Computed values

DFT (r2SCAN) gives ordered Sn$_{0.25}$Ge$_{0.75}$S [C2/m, #12] (-3% biaxial strain in the (001) plane, other dimensions held) an average nearest-neighbor distance of 2.581 Å, a minimum distance from Ge to its nearest neighbors of 2.511 Å and a first-shell Ge bond distance (max.) of 3.018 Å.
PET-MAD-S 1.6 (machine-learned potential) gives CdIn$_2$Te$_4$ (cadmium indium telluride) [C2, #5] a volume per atom of 36.2 Å^3/atom. Experimentally, CdIn2Te4 (I-4) has a volume of 34.10 Å³/atom (diffraction).
DFT (r2SCAN) predicts that PtCoO2 [R-3m] (at 6 GPa) (remark: doubtful) has a N(E) within ~0.2 eV of E$_F$ of 0.108 states/eV per atom.
PET-OMAD-S (machine-learned potential) predicts that HfO$_2$ (hafnium oxide) [P4$_2$/nmc, #137] (+3% shear strain between [100] and [001]) (remark: without LO-TO splitting) has a highest phonon wavenumber at q = 0 (without LO–TO splitting) of 657 cm-1. Experimentally, unstrained HfO2 (P21/c) has a highest zone-centre phonon of 773 cm⁻¹ (Raman scattering).
rigid-ion Morse (force field) predicts that ordered Sn$_{0.25}$Ge$_{0.5}$Si$_{0.25}$O$_2$ [C2/m, #12] has a bulk modulus of 267 GPa.
r2SCANh gives double perovskite Ca$_2$O$_6$SiTi a calculated E$_g$ (direct) of 3.762 eV.
PET-OMAD-S+D3(BJ) (machine-learned potential) predicts that ordered Ga$_{0.75}$Al$_{0.25}$P$_{0.75}$As$_{0.25}$ [Cm, #8] (+0.8% biaxial strain in the (001) plane) has a strain energy per atom of 0.984 meV atom⁻¹ and a half-trace of the in-plane stress tensor (compression negative) of 0.928 GPa.
MS2 gives CoFe$_3$Mn$_2$ [P3m1, #156] a N(E) within ~0.2 eV of E$_F$ of 1.187 states/eV per atom.